Calculated properties

Ga4P2SbAs [I-4], neutral Ga-on-As antisite, 40-atom cell, from the pure elements
functional: PBE+D3(BJ)
remark: doubtful: it includes the strain energy of another functional's geometry
energy of formation: 1.9 eV

CaF2-type cobalt disilicide (110), film 5.6 angstroms in thickness
functional: GGA-PBEsol
surface energy σ: 1.9 J m-2

MnP2GeSe6, Ge_P^0 in a sheet, 30-atom supercell, elemental reference states
functional: GGA-PBE
remark: doubtful: it includes the strain energy of another functional's geometry
energy of formation: -0.3 eV

TiCrO4 (100) [Pmn21, No. 31], film 7.3 angstroms in thickness
functional: r²SCAN
electron affinity (EA): 5.9 eV

LaCu2 [P6/mmm, No. 191]
functional: AM05
density of electronic states g(E) within roughly 0.2 eV on either side of the Fermi level: 0.585 states/eV per atom
mean Fermi speed: 5.585 10⁵ m/s

B2 ScAg (110), film 9.6 angstroms in thickness
functional: GGA-PBEsol
density of electronic states g(E) within roughly 0.2 eV on either side of the Fermi level: 1.074 states/eV per atom

ordered Mg0.5Zn0.5O (11-20) [R3m, No. 160], film 4.9 angstroms in thickness
functional: PET-OMAD-S (machine-learned potential)
surface energy σ: 1.3 J m-2

tetragonal hafnium dioxide, N_O, 12.5% N doping, -2% biaxial strain in the (001) plane
functional: GGA-PBEsol
length of lattice vector a: 3.481 Å
lattice parameter c: 5.208 Å
average distance from the impurity site to the 2 nearest atoms: 2.107 Å
volume change per atom: 0.537 %

dhcp cobalt metal (0001), film 6.0 angstroms in thickness
functional: GGA-PBEsol
total magnetic moment per atom: 1.7 μ_B/atom

TaNbO5 [Pm, No. 6], Nb_i^0, biaxially strained by +1% in the (001) plane (ordered-cell indices), supercell of 28 atoms, chemical potentials of the pure elements
functional: GGA-PBEsol
energy of formation: 1.4 eV

molybdenum(IV) telluride, V_Te^0 (site 2 of 2) in a sheet, cell size N_atoms = 36
functional: r²SCAN
density of electronic states g(E) within roughly 0.4 eV on either side of the Fermi level: 0.265 states/eV per atom

In4AlGaP6 [P1, No. 1]
functional: PET-OMAD-S (machine-learned potential)
polycrystalline shear modulus in the Voigt-Reuss-Hill approximation: 33.12 GPa
VRH Young's modulus: 85.77 GPa
ω_max(Γ) of the simulation cell: 412.7 1/cm
excess enthalpy over a mechanical mixture of Cm In2GaP3 and Cm In2AlP3: 0.453 meV per atom
Poisson's ratio (Voigt–Reuss–Hill average): 0.295
empirical-model Hv: 5.002 GPa

Si3C [Imm2, No. 44], B_Si (site 1 of 3), 1.85% B-doped
functional: r²SCAN
density of electronic states g(E) within roughly 0.4 eV on either side of the Fermi level: 0.093 states/eV per atom

ordered Ga0.5Al0.5N, film with its surfaces parallel to the (11-20) planes, thickness: approx. 8 Å
functional: RPBE
electron affinity (EA): 3.4 eV

TaTi3C4 [C2/m, No. 12]
functional: GGA-PBE
computed energy gap: 0.0 eV

HCdOCl [P63mc, No. 186]
functional: r²SCAN
volume per atom: 15 Å³ per atom
experimental value: volume 14.87 Å³/atom (diffraction)